First-principles data

Crystal & Symmetry & System & Functional & Remark & Result & measured \\
\hline
Hf$_3$TiVN$_5$ & R3m & neutral Hf monovacancy (site 2 of 3), 40-atom host supercell, chemical potentials taken from the elemental phases & r2SCAN+D3(BJ) & doubtful: it includes the strain energy of another functional's geometry & defect formation energy 1.36 eV & - \\
aluminum oxide & P6$_3$/mmc & neutral Al monovacancy (5-fold site), Al-rich case, periodic cell with 40 atoms & r2SCAN meta-GGA & - & defect formation energy 12.56 eV & - \\
Y$_2$AgGa$_9$ & P4/mmm & - & GGA-PBEsol & - & density of states within about 0.4 eV of the Fermi level 0.308 states/eV per atom & - \\
Ta2AlC MAX phase & P63/mmc & neutral B interstitial, 32-atom cell, from the pure elements & revTPSS & doubtful: it includes the strain energy of another functional's geometry & defect formation energy 1.89 eV & - \\
MgHfN$_2$ & I4$_1$/amd & substitutional Zn impurity at the Mg site, substitution level 1/8 & r2SCAN meta-GGA & - & substitution energy 2.35 eV & - \\
NiAgCu$_2$ & R3m & - & PBEsol+DMFT & - & largest lasting moment of a d shell in the paramagnet 0.316 μB; largest instantaneous moment of a d shell 1.013 μB; mass enhancement of the quasiparticles 1.958 & - \\
Hf$_2$Ti$_2$CN$_3$ & P4/mmm & neutral N monovacancy (next to 4 Hf and 2 Ti), 32-atom host supercell, chemical potentials taken from the elemental phases & r2SCAN meta-GGA & - & defect formation energy 3.99 eV & - \\
(010) ScHf$_5$C$_6$ surface & C2/m & thickness t = 9.8 Å & EV93 & - & density of states within about 0.2 eV of the Fermi level 0.381 states/eV per atom & - \\
HfMoWO9 & #99 & - & GGA-PBEsol & - & volume 14.7 Å³/atom & - \\
(100) Hf$_6$CN$_5$ surface & C2/m & thickness t = 20.3 Å & GGA-PBEsol & - & mean distance to the nearest neighbour 2.216 Å; distance between the film's outermost nuclei 18.19 Å; shortest distance between two atoms 2.097 Å & - \\
ZrSn$_2$S$_2$Se$_4$ & - & substitutional As impurity at the Se site (site 4 of 4) in a sheet, substitution level 1/12 & DFT-LDA & doubtful & work function 6.22 eV & - \\
TiSn$_3$S$_8$ & R$\bar{3}$m & substitutional Br impurity at the S site (next to 2 Sn and 1 Ti), substitution level 1/16 & r2SCAN+rVV10 & - & computed widest gap near the Fermi level 0.949 eV; computed gap between filled and empty levels 0.000 eV & - \\
(100) PdAu$_2$In surface & I$\bar{4}$m2 & thickness t = 10.3 Å & r2SCAN meta-GGA & - & computed band gap 0.00 eV & - \\
ScCuIn & P31m & - & r2SCAN meta-GGA & - & lattice constant a 7.365 Å; lattice constant c 3.526 Å & - \\
KAg2SbSe4 & I-42m & - & r2SCAN meta-GGA & - & lattice constant a 7.162 Å; lattice constant c 9.013 Å & - \\
Sr3YRhO6 & R-3c & Mn substituting for Rh, 1 in 4 & LDA+U & - & net spin moment of the cell 4 μB; largest spin moment on one atom 3.755 μB & - \\
(101) MoCo$_3$Al$_2$ surface & P4/mmm & thickness t = 10.5 Å & PET-OMat-S (machine-learned potential) & - & surface energy 2.61 J/m2 & - \\
(010) strontium zirconium selenide surface & Pnma & thickness t = 5.9 Å & HISS & - & computed band gap 2.64 eV & - \\
LaIr$_2$GeSi & I4mm & - & HSE06 hybrid DFT & doubtful: it includes the strain energy of another functional's geometry & energy of formation -1.10 eV/atom & - \\
(11$\bar{2}$0) ordered Cd$_{0.2}$Zn$_{0.8}$S$_{0.4}$Se$_{0.6}$ surface & R3m & thickness t = 7.9 Å & HSE06 hybrid DFT & - & surface energy 0.36 J/m2 & - \\
RbKAuSb & Amm2 & Ni substituting for Au, 1 in 8 & HSE06 hybrid DFT & - & computed widest gap near the Fermi level 1.552 eV; computed gap between filled and empty levels 1.552 eV; net spin moment of the cell 1 μB; largest spin moment on one atom 0.979 μB & - \\
Sm$_2$BiO$_2$ & I4/mmm & - & HSE06 hybrid DFT & - & density of states within about 0.2 eV of the Fermi level 0.163 states/eV per atom; spin polarisation near the Fermi level 29.78 %; largest spin moment on one atom 4.891 μB & - \\
ScRhNiZn & F$\bar{4}$3m & substitutional Fe impurity at the Ni site, substitution level 1/8 & HSE06 hybrid DFT & - & density of states within about 0.4 eV of the Fermi level 0.235 states/eV per atom & - \\
ordered Al$_{0.5}$In$_{0.5}$SiS$_3$ & P312 & - & HSE06+D3 & - & volume 21.1 Å³/atom & - \\
Sc$_2$Pd$_2$Pb & P4/mbm & neutral N interstitial, simulation box of 30 atoms & vdW-DF-C09 & - & density of states within about 0.4 eV of the Fermi level 0.545 states/eV per atom & - \\
CaPdO$_3$ & Cmcm & - & SG4 & - & elastic Debye temperature 540.4 K & - \\
ScRhCu$_4$ & F$\bar{4}$3m & neutral Sc on the Rh site, simulation box of 24 atoms & MS-B86bl & - & density of states within about 0.4 eV of the Fermi level 0.613 states/eV per atom & - \\
H$_4$Hg$_2$N$_2$BrCl & Pmm2 & - & MACE-MPA-0+D3(BJ) (machine-learned potential) & - & volume 16.3 Å³/atom & - \\
(110) TiIn surface & Pmma & thickness t = 10.2 Å & r2SCAN meta-GGA & - & density of states within about 0.2 eV of the Fermi level 0.914 states/eV per atom & - \\
Bi2Se2Te & R3m & sheet, 2 layers & HLE17 & - & computed band gap 0.80 eV & bulk Bi2Se2Te (alloy, R-3m): band gap 0.25 eV (ARPES at 10-80 K) \\
(11$\bar{2}$0) LaAu$_4$AgGa$_2$ surface & R$\bar{3}$m & thickness t = 6.7 Å & r2SCAN+D4 & - & surface energy 1.03 J/m2 & - \\
AuAsO$_3$ & C2/m & - & r2SCAN meta-GGA & - & energy of formation -0.83 eV/atom & - \\